Within DFT-r2SCAN, L10 TiGa (+2.4% [001] uniaxial strain, lateral dimensions fixed) is found to have an electronic DOS in a window of about ±0.2 eV centered on the Fermi energy of 0.619 states/eV per atom, a mean Fermi velocity ⟨v$_{F}$⟩ of 4.700 10⁵ m/s, an energy relative to the unstrained structure of 4.624 meV per atom and a stress along the uniaxial loading direction (positive for tension) of 4.582 GPa.
Sr2TiSnO6 (space group Fm-3m) was studied in DFT-PBE (remark: doubtful), where its electron effective mass m* equals 3.25 m0.
In3As2Sb (space group I-4m2) was studied in MS2, where its calculated E$_{gap}$ equals 0.0 eV.
Within DFT-PBEsol, InGaAl4N6 (space group P3m1) ((0001) in-plane biaxial strain of +1.5%) is found to have a unit cell dimension a of 3.233 Å, a lattice constant c of 15.43 Å, a ρ of 4.474 g/cc, a mean distance to the closest neighbouring atom of 1.921 Å, a shortest N nearest-neighbour distance of 1.879 Å and a maximum distance from N to its first-shell neighbors of 2.069 Å.
Within PET-OMAD-S (machine-learned potential), SnSiS4 (space group I-4) is found to have a cell volume per atom of 25 Å³/atom.
Within DFT-PBE, BaTi2SnS6 (space group P4/mmm) (at 1 GPa) is found to have a calculated E$_{gap}$ of 0.0 eV.
K2NiF6 (space group Fm-3m) was studied in CHGNet 0.3.0 (machine-learned potential), where its cell volume per atom equals 15 Å³/atom.
Within DFT-PBEsol, Ag is found to have a bulk modulus K of 120 GPa. In the lab, Ag (Fm-3m) shows a bulk modulus of 100.7 GPa (fcc).
Within PBE+U, BaFe$_{4}$O$_{6}$ (space group C2/m) is found to have a cell volume per atom of 12 Å³/atom.
AlB$_{5}$As$_{6}$ (space group Pm) was studied in rev-vdW-DF2, where its calculated E$_{gap}$ equals 0.6 eV.
Within DFT-PBEsol, ZnPbAl (space group P4mm) (remark: without LO-TO splitting) is found to have a highest optical phonon frequency at Γ of 222 1/cm.
Sc$_{2}$Co$_{12}$P$_{7}$ (space group P$\bar{6}$) was studied in DFT-PBE, where its cell volume per atom equals 12 Å³/atom.
Within PBE+D3(BJ), Sb$_{2}$AsPF (space group C2/m) (ε$_{biax}$ = +2% in the (001) plane) is found to have a cell volume per atom of 22 Å³/atom.
γ-TeO$_{2}$ (ε$_{biax}$ = +1% in the (100) plane) was studied in PBE0@PBE, where its calculated direct band gap equals 5.078 eV. Experimentally, unstrained TeO2 (alpha-TeO2 (paratellurite), P41212) has a smallest direct gap of 3.79 eV (powder, diffuse reflectance spectroscopy).
HfSiO$_{4}$ (space group F$\bar{4}$3m) was studied in LAK, where its calculated direct band gap equals 4.868 eV.
CoNi$_{2}$WO$_{6}$ (space group R3) (at 6 gigapascals) was studied in HSE03, where its largest local magnetic moment (spin contribution) equals 2.646 μB.
Mo$_{3}$Ag (space group P2/m) was studied in DFT (LDA), where its electronic DOS in a window of about ±0.2 eV centered on the Fermi energy equals 0.807 states/eV per atom and its mean Fermi velocity ⟨v$_{F}$⟩ equals 3.949 10⁵ m/s.
Within DFT-r2SCAN, GaN is found to have a C$_{33}$ of 400.8 GPa, a C$_{44}$ of 98.02 GPa, a Poisson's ratio (Voigt–Reuss–Hill average) of 0.257, a hardness (Vickers, empirical estimate) of 17.26 GPa, a longitudinal sound velocity v$_{l}$ (polycrystalline) of 7.560 km/s and a transverse acoustic velocity v$_{T}$ in polycrystalline form of 4.324 km/s. As measured, it has a C33 of 398 GPa (single crystal, 300 K), a C44 of 105 GPa (298 K), a Poisson's ratio of 0.23 (biaxial strain, survey of literature data, x-ray lattice strain), a microindentation hardness of 12 GPa (300 K), a longitudinal speed of sound of 7.799 km/s (single crystal, average of measured single-crystal elastic constants) and a transverse speed of sound of 4.44 km/s (from the single-crystal elastic constants).
Within CHGNet 0.3.0 (machine-learned potential), CoCu$_{2}$Al$_{3}$ (space group Fmm2) (remark: doubtful: it relaxed to a cell whose proportions differ from the given one's by over 8%) is found to have a cell volume per atom of 14 Å³/atom.
Within DFT-PBEsol, GeSi$_{2}$O$_{6}$ (space group C2) (uniaxial [001] strain of -1%) is found to have a maximum distance from Ge to its first-shell neighbors of 1.744 Å and an average transverse strain of 0.225 %.
Within SCAN, CaHBr (space group P6$_{3}$/mmc) is found to have a formation enthalpy of -1.5 eV/atom.
PtHgSeTe (space group P4/mmm) was studied in DFT (LDA) (remark: doubtful: it includes the strain energy of another functional's geometry), where its formation enthalpy equals 0.0 eV/atom.
ordered CdS$_{0.2}$Se$_{0.4}$Te$_{0.4}$ (space group Imm2) was studied in Stillinger-Weber (force field), where its minimum optical phonon frequency ω$_{min}$ at the Γ point (imaginary modes negative) equals 46.92 1/cm.
AgAuS (space group Fddd) was studied in PBE+D3(BJ), where its cell volume per atom equals 21 Å³/atom.
InAl$_{2}$As$_{3}$ (space group P3m1) was studied in DFT-PBEsol, where its bulk modulus K equals 66 GPa.
Within DFT-r2SCAN, a sheet of Sb2Te3 is found to have an E$_{vac}$ − E$_{VBM}$ of 5.0 eV.
Within WC, CrB (space group Cmcm) is found to have an electronic DOS in a window of about ±0.2 eV centered on the Fermi energy of 0.673 states/eV per atom and a mean Fermi velocity ⟨v$_{F}$⟩ of 3.373 10⁵ m/s.
ordered AlTe$_{0.25}$Se$_{0.375}$S$_{0.375}$ (space group Cm) (ε$_{biax}$ = -1.5% in the (100) plane) was studied in PET-OMAD-S+D3(BJ) (machine-learned potential), where its cell volume per atom equals 23 Å³/atom.
Within DFT-r2SCAN, rock salt AgCl (uniaxial [001] strain of +1.5%) is found to have an energy relative to the unstrained structure of 0.570 meV per atom and a stress along the uniaxial loading direction (positive for tension) of 0.565 GPa.
Janus SnSSe (space group P3m1) was studied in optB88-vdW, where its C$_{33}$ equals 30.50 GPa and its C$_{44}$ equals 10.03 GPa.
Within PBE+D3(BJ), B8 AlAs is found to have a bulk modulus K of 91 GPa. Experimentally, it has a bulk modulus of 73 GPa (NiAs type, high-pressure phase, extrapolated to zero pressure, EDXD).
K$_{2}$Nb$_{4}$V$_{2}$O$_{13}$ (space group C2/m) was studied in PBE+U, where its net magnetic moment μ equals 0.0 Bohr magnetons per atom.